How well do first-principles methods describe CsCN7 (P212121)?

Volume
- calculated, DFT (r2SCAN): 16.24 Å³/atom
- expt.: 15.95 Å³/atom (200 K, diffraction)